First-principles data

Mg1 Sn2 in R-3m / DFT (r2SCAN) / N(E) within ~0.2 eV of EF 0.289 states/eV per atom / Fermi velocity averaged over the Fermi surface 8.130 10⁵ m/s / polycrystalline shear modulus in the Voigt-Reuss-Hill approximation 19.38 GPa / VRH-averaged elastic modulus E 50.29 GPa / elastic stiffness constant C11 68.45 GPa / elastic stiffness constant C12 25.39 GPa
TaNb3C4 in Pm-3m / SevenNet-0 (machine-learned potential) / polycrystalline shear modulus in the Voigt-Reuss-Hill approximation 135.8 GPa / VRH-averaged elastic modulus E 354.5 GPa / elastic stiffness constant C11 605.9 GPa / elastic stiffness constant C12 151.9 GPa / elastic stiffness constant C44 95.01 GPa / isotropic Poisson ratio (VRH) 0.305
Al1 B2 N3 in Cm, at 4 GPa / hybrid DFT (HSE06) / calculated direct band gap 4.620 eV
chalcopyrite CuGaTe2 in I-42d, -0.75% uniaxial strain along [001] / hybrid DFT (HSE06) / calculated E_gap 1.33 eV; vs expt.: unstrained CuGaTe2 (I-42d): band gap = 1.2 eV
As1 Ga2 N1 in R3m, at 6 GPa / DFT (r2SCAN) / phonon contribution to the basal-plane electrical resistivity at room temperature 36.94 uOhm cm / phonon resistivity ρph parallel to c at room temperature 70.75 uOhm cm / electron-phonon coupling strength λ 0.231 / average distance an electron travels between collisions at room temperature 15.09 nm
Mg3AsCl3 in Pm-3m / PET-OMAD-S (machine-learned potential) / longitudinal wave speed cL in a polycrystal 5.943 km/s / transverse wave speed cT in a polycrystalline solid 3.506 km/s / Debye temperature (elastic) 421.0 K
Ca2Al2Se5 in P-3m1 / M06-SX / calculated E_gap 2.07 eV
Ca4Ni in Pm-3m / PET-OMat-S (machine-learned potential) (remark: without LO-TO splitting) / highest phonon wavenumber at q = 0 (without LO–TO splitting) 213 1/cm
Ba1 Mn1 O2 in Cmcm, on the lattice of BaCuO2 / DFT (PBEsol) / N(E) within ~0.2 eV of EF 0.283 states/eV per atom / spin polarization near the Fermi level -36.79 % / maximum site-projected spin moment 3.027 Bohr magnetons
La1 Pd2 Ti1 Zn1 in I-4m2 / hybrid DFT (HSE06) / lowest zone-centre optic mode frequency (negative when imaginary) 74.61 1/cm
Au1 Ca2 Sn1 in P4/mmm / r2SCAN+SOC / volume per atom 25.6 Å³ per atom
Mg2ZnCdTe4 in Pm / SevenNet-l3i5 (machine-learned potential) / formation energy from the elements -0.67 eV/atom
La2 Pd1 Si1 in Amm2, on the lattice of La2CuSi / DFT (r2SCAN) / N(E) within ~0.2 eV of EF 0.780 states/eV per atom / Fermi velocity averaged over the Fermi surface 2.499 10⁵ m/s / free-carrier plasma energy averaged over all directions 2.416 eV / product of resistivity and electron mean free path, averaged over directions 26.03 10⁻¹⁶ Ω m²
L11 CuNi / DFT (PBEsol) / highest Γ-point phonon frequency of the simulation cell 298.6 1/cm
Ba2CdSb2 in Cmc21 / SevenNet-0 (machine-learned potential) / bulk modulus 25 GPa
V6WO12 in R-3 / HSEsol / maximum site-projected spin moment 1.637 Bohr magnetons
Ga4 N1 P3 in P3m1 / DFT (r2SCAN) / volume per atom 18.0 Å³ per atom
cubic gallium(III) nitride / DFT (PBEsol) / E − EWZ 5.96 meV per atom
Ge1 Hf1 O8 Pb2 in Cmmm / PET-OMAD-S (machine-learned potential) (remark: without LO-TO splitting) / highest phonon wavenumber at q = 0 (without LO–TO splitting) 709 1/cm
Ta3TiW4 in Cmmm / r2SCAN+D3(BJ)-ATM / volume per atom 16.5 Å³ per atom
As2 H3 Li3 in Pm / DFT (r2SCAN) / avg. 1NN shell distance (As site) 1.522 Å
Ca1 Cl1 Cs1 S1 in R3m / rVV10 (remark: without LO-TO splitting) / highest phonon wavenumber at q = 0 (without LO–TO splitting) 254 1/cm
Nb2CrMo3 in R-3m / SevenNet-0 (machine-learned potential) / formation energy from the elements -0.09 eV/atom
MgCuLa in P-62m / hybrid DFT (HSE06) / formation energy from the elements 0.03 eV/atom
N2 Na2 Si1 in C2/m / PET-OMat-S (machine-learned potential) (remark: without LO-TO splitting) / highest phonon wavenumber at q = 0 (without LO–TO splitting) 1229 1/cm
Ti2WNi in Fm-3m, +1% uniaxial strain along [001] / MACE-MPA-0 (machine-learned potential) / strain energy per atom 0.753 meV per atom / uniaxial tensile stress (negative in compression) 1.627 GPa
I6 Pb1 Tl1 Y1 in P312 / BLYP / polycrystalline shear modulus in the Voigt-Reuss-Hill approximation 3.91 GPa / VRH-averaged elastic modulus E 10.42 GPa / elastic stiffness constant C11 19.54 GPa / elastic stiffness constant C12 11.07 GPa / elastic stiffness constant C13 6.90 GPa
Ba1 H3 I1 Sr1 in C2/m / PET-OMat-S (machine-learned potential) / polycrystalline shear modulus in the Voigt-Reuss-Hill approximation 15.57 GPa / VRH-averaged elastic modulus E 39.63 GPa / isotropic Poisson ratio (VRH) 0.273 / longitudinal wave speed cL in a polycrystal 3.352 km/s / transverse wave speed cT in a polycrystalline solid 1.873 km/s / Debye temperature (elastic) 221.1 K
N3 Zr4 in Cmmm, on the lattice of Ti4N3 / hybrid DFT (HSE06) / N(E) within ~0.2 eV of EF 0.306 states/eV per atom
ordered Ta₀.₅Nb₁.₅CAs in P3m1 / hybrid DFT (HSE06) / N(E) within ~0.2 eV of EF 0.278 states/eV per atom
Hg1 Pd1 Zr4 in P4/mmm / LDA (VWN)+SOC / calculated E_gap 0.00 eV
ordered NbNiSi₀.₂₅Ge₀.₇₅ in I4mm, +1.5% uniaxial strain along [110], other dimensions held / hybrid DFT (HSE06) / calculated E_gap 0.00 eV